crystal & space group & system & experimental value & theory & average volume per atom [Å³ per atom] \\
\hline
CdMgSi$_2$P$_4$ & I$\bar{4}$ & +2.4% biaxial strain in the (001) plane & - & PET-MAD-S 1.6 (machine-learned potential) & 21.4 \\
B2 CuPd & Pm$\bar{3}$m & - & volume = 13.34 Å³/atom (diffraction) & PET-OMAD-S (machine-learned potential) & 13.0 \\
BiInO$_4$ & P2/c & - & - & MACE-MPA-0 (machine-learned potential) & 13.7 \\
Ti$_5$Mg & P$\bar{6}$m2 & at 10 GPa & - & DFT (PBEsol) & 16.0 \\
Bi$_4$Sr$_3$BaCs$_4$ & I$\bar{4}$2m & -1.6% biaxial strain in the (001) plane & - & DFT (PBEsol) & 48.6 \\
ScGa$_3$O$_6$ & R$\bar{3}$ & - & - & DFT-LDA & 10.3 \\
hcp Zn & P63/mmc & started as Cmcm & volume = 15.21 Å³/atom (diffraction) & HISS & 14.8 \\
In2AlSb3 & P3m1 & - & - & PET-MAD-S 1.6+D3(BJ) (machine-learned potential) & 32.5 \\
Sn$_2$TiS$_2$Se$_4$ & C2/m & - & - & BEEF-vdW & 26.9 \\
ZnSiN$_2$ & R$\bar{3}$m & +0.5% uniaxial strain along [11-20] & - & DFT-LDA & 8.4 \\
SrSn3O4 & P-62c & - & - & r2SCAN+D3(BJ)-ATM & 17.9 \\
ordered CdS$_{0.75}$Te$_{0.25}$ & Pm & - & - & Stillinger-Weber (force field) & 26.9 \\